Calculated properties

AM05 run on VNbC (P3m1) finished: V/N = 12 Å^3/atom
CHGNet 0.3.0 (machine-learned potential) run on half-Heusler LiZnAs (F-43m) finished: bulk modulus = 44 GPa
PET-OMAD-S (machine-learned potential) run on In₄PbTe₃ (I4/mcm) finished: V/N = 29 Å^3/atom
PBE run on Pb2SrCl6 (I4/mmm) finished: hole eff. mass (directional harmonic avg.) = 2.583 m_0
PBEsol run on GeBiGaS₄ (I4̄m2), under an applied pressure of 0.5 GPa (remark: doubtful) finished: density of states within about 0.2 eV of the Fermi energy = 0.150 states/eV per atom
PET-OMAD-S (machine-learned potential) run on ZrTiSi4 (F222), +1.6% biaxial strain in the (001) plane finished: ΔE vs. the undeformed cell = 6.009 meV per atom, average in-plane stress (σxx + σyy)/2 (tensile > 0) = 3.876 GPa
PBE run on ordered Ge₀.₅Sn₀.₅SSe, isolated sheet, using the ZrSnS₂Se₂ cell parameters finished: calculated bandgap energy = 0.4 eV
PBEsol run on Pt3Li (Pm-3m) finished: bulk modulus = 213 GPa
PBE run on SnGeSc4Te8, sheet (remark: doubtful) finished: work function = 5.1 eV
r2SCAN run on SrCa₂Ni₃O₆ (Cmmm) finished: density of states within about 0.4 eV of the Fermi energy = 0.408 states/eV per atom, spin polarization around the Fermi energy = -51.81 %, maximum local spin moment = 0.777 μB
PBE run on germanium monoselenide, isolated sheet finished: conduction band minimum below the vacuum level = 3.4 eV
vdW-DF-cx run on LiTi₃S₆ (P3̄m1), +1% (0001) biaxial strain finished: density of states within about 0.2 eV of the Fermi energy = 0.376 states/eV per atom
PBE run on SnSi4C5 (I-4m2), +1.5% biaxial strain in the (001) plane, other dimensions held (remark: without LO-TO splitting) finished: highest-frequency Γ mode without LO–TO splitting = 830 1/cm
PBE run on LaScGa₂O₆ (P4/mmm) finished: effective mass of electrons = 0.92 m_0
PET-MAD-S 1.6 (machine-learned potential) run on tetragonal potassium hexachlorostannate(IV) finished: V/N = 28 Å^3/atom; vs experiment: volume 27.61 Å³/atom (diffraction)
PBE run on R8 silicon, +2% (0001) biaxial strain finished: out-of-plane strain ε⊥ for the (0001) orientation = -1.042 %
EAM (force field) run on Pt₃CoAl₄ (R3) finished: min. optical phonon freq. at Γ (imag. as negative) = 52.86 1/cm
vdW-DF run on Ti₂PdZn (P4/mmm), -2% (001) biaxial strain finished: calculated bandgap energy = 0.0 eV
HSE06@PBE run on BiSbTe₃, isolated sheet, biaxial strain ε∥ = -3% (remark: doubtful: the step to a band edge, which was taken from another method's bands, may not hold here) finished: ionisation energy = 4.8 eV
PBEsol run on RuCo (C2/m) finished: density of states within about 0.2 eV of the Fermi energy = 1.289 states/eV per atom, average vF = 3.090 10⁵ m/s, spin polarization around the Fermi energy = 8.74 %, maximum local spin moment = 0.970 μB
EAM (force field) run on CuZr (Pm-3m), +3% biaxial strain in the (111) plane, other dimensions held (remark: without LO-TO splitting) finished: highest-frequency Γ mode without LO–TO splitting = 192 1/cm
LDA run on ordered AlSe₀.₅S₀.₅ (R3m) finished: V/N = 22 Å^3/atom
HSE06@PBE run on ordered Mg₀.₅Zn₀.₅Se (P3m1), -1.6% (0001) biaxial strain finished: calculated minimum direct band gap = 2.696 eV
PBE run on RuCo₂NiSi₈ (R3m), -2% uniaxial strain parallel to [0001] finished: density of states within about 0.4 eV of the Fermi energy = 0.335 states/eV per atom, ΔE vs. the undeformed cell = 3.914 meV per atom, uniaxial tensile stress (negative in compression) = -4.315 GPa